Mg2PI in R3m / PBE0@PBE / theoretical electronic band gap: 2.5 eV
Al4HfSb4ScV2 in C222, 2 + 2 superlattice / r2SCAN / density of states N(E) averaged over approximately E_F ± 0.4 eV: 0.486 states/eV per atom
ordered Zn0.5Cd0.5S0.5Te0.25Se0.25 in Fmm2, 1 + 1 superlattice / Stillinger-Weber (force field) / Debye temperature Θ_D from the average sound velocity: 286.0 K
cubic perovskite O3SrTi / HSE06 / theoretical electronic band gap: 3.3 eV [observed: band gap = 3.3 eV (perovskite)]
AlGaNP in Pc, 2 + 2 superlattice / PET-MAD-S 1.6 (machine-learned potential) / incompressibility: 115 GPa
CsSnClI2 in P4/mmm / r2SCAN / average volume per atom: 44 Å3/atom
ordered Ba0.5Sr0.5Zr0.5Ti0.5O3 in Pmm2, 2 + 2 superlattice / rigid-ion Morse (force field) (remark: doubtful) / polycrystalline shear modulus in the Voigt-Reuss-Hill approximation: 100.6 GPa / polycrystalline Young's modulus (Hill): 252.7 GPa / ν_H: 0.256 / polycrystalline longitudinal sound velocity: 7.388 km/s / polycrystalline shear wave velocity: 4.229 km/s / Debye temperature Θ_D from the average sound velocity: 586.2 K
Al2As2BiIn2Sb in Pmm2, 1 + 1 superlattice / PBEsol / average volume per atom: 29 Å3/atom
strontium magnesium zinc nitride (SrMgZnN2) in P2/m, 1 + 1 superlattice / PBE / effective mass of electrons: 0.14 m0
CuPt-ordered InAs0.5Sb0.5 / LDA+SOC / density of states N(E) averaged over approximately E_F ± 0.4 eV: 0.077 states/eV per atom
molybdenum telluride (MoTe2), 2D form, two layers, parallel, Te over Te / HSEsol / theoretical electronic band gap: 1.5 eV
indium sulfide (InS), 2D form, two layers, turned 180°, S over S / r2SCAN+rVV10 / E_vac − E_CBM: 4.5 eV
ordered ZrTa0.5Nb0.5N2 in P2_1/m, 2 + 2 superlattice / PBEsol / average volume per atom: 11 Å3/atom
MoSeTe, sheet, two layers, parallel, Se over Te / PBE+D3(BJ) / lattice constant a: 3.389 Å / average nearest-neighbor distance: 2.599 Å / vertical distance between the top and bottom atoms: 10.79 Å / distance between the centres of the two layers: 7.291 Å
SSeSn, 2D form, two layers, turned 180°, S over S / PET-OMAD-S+D3(BJ) (machine-learned potential) / bilayer binding energy: 0.504 J m⁻²
lanthanum scandium aluminum oxide (La2ScAlO6) in P4/mmm, 1 + 1 superlattice / GW (G0W0 from PBE) / theoretical electronic band gap: 4.1 eV
Pt / PBE / lattice constant a: 3.968 Å / mass per unit volume: 20.74 g/cm³ / average nearest-neighbor distance: 2.806 Å / mean bond length at the Pt site for 12-fold coordination: 2.806 Å [observed: a = 3.92 Å (cubic), density = 21450 kg/m³, or 21.45 g/cm³ (cubic, 293 K)]
A15 IrMo3 / PBE / density of states N(E) averaged over approximately E_F ± 0.4 eV: 1.138 states/eV per atom
BiSSbTe2, 2D form, two layers, parallel, Te over S / PBE+D3 / theoretical lowest direct band-gap energy E_dir: 0.622 eV
ordered Mo0.5W0.5Re3 in P-6m2, 2 + 2 superlattice / PET-OMAD-S (machine-learned potential) / average volume per atom: 15 Å3/atom
Cs4LiAgBi2 intermetallic in Amm2, 2 + 2 superlattice / PET-MAD-S 1.6 (machine-learned potential) / average volume per atom: 45 Å3/atom
CeCu2P4YZn2 in Pm, 1 + 1 superlattice / PBE / mass per unit volume: 5.541 g/cm³ / average nearest-neighbor distance: 2.486 Å / lattice constant a: 6.617 Å / length of lattice vector b: 3.998 Å / c: 6.919 Å / interaxial angle β in the conventional cell: 90.05 degrees
CuAu-ordered Ga0.5In0.5P in P-4m2 / PBEsol / effective mass of electrons: 0.06 m0 [observed: Ga0.5In0.5P (alloy, F-43m): electron mass = 0.092 m_e (film, optically detected cyclotron resonance)]
Au / PW91 / theoretical electronic band gap: 0.0 eV [observed: band gap = 0 eV (a metal, no gap)]